First-principles data

According to HSE06, Ag3BiSe4 (space group Amm2, orthorhombic) has a computed Eg of 0.00 eV.
At the HSE06 level, delafossite silver aluminium oxide (space group R-3m, rhombohedral) (uniaxial strain ∥ [1-100]: -1.6%) shows a computed Eg of 2.84 eV. When unstrained AgAlO2 (3-layer polytype, R-3m) is measured, the band gap is 3.2 eV (powder, diffuse reflectance).
According to LDA, MgMnZn2N (space group P4/mmm, tetragonal) (lattice parameters set to MgMnNi2N values) has a computed Eg of 0.00 eV.
At the SCAN+rVV10 level, Cd2Hf3O8 (space group C2/m) shows a computed Eg of 3.50 eV.
According to HSE06, YTi2B2 (space group I4/mmm, tetragonal) (lattice parameters set to LaTi2B2 values) has a computed Eg of 0.00 eV.
At the PBEsol level, IrNi4CuAl4 (space group Cm, monoclinic) (-1.5% equibiaxial strain in (100)) shows a computed Eg of 0.00 eV.
At the HSE06 level, MnSn2O2Cl2 (space group C2/m, monoclinic) (120° spiral magnetic order) shows a computed Eg of 3.27 eV.
According to LDA, SrHfGe2O6 (space group F-43m, cubic) has a computed Eg of 2.34 eV.
According to PBEsol+D3(BJ), C2H4FNS (space group P-1, triclinic) (external pressure of 3 GPa) has a computed Eg of 2.58 eV.
According to LDA, Ba2Pd2Al (space group Fdd2, orthorhombic) has a computed Eg of 0.00 eV.
According to PBEsol+DMFT, B2 ruthenium monoaluminide (-1.6% equibiaxial strain in (110)) has a computed Eg of 0.00 eV. Experiment gives unstrained RuAl (Pm-3m) a band gap of 0 eV (metallic, no gap).
At the HSE06 level, Ga2Al3PAs4 (space group Imm2, orthorhombic) shows a computed Eg of 2.08 eV.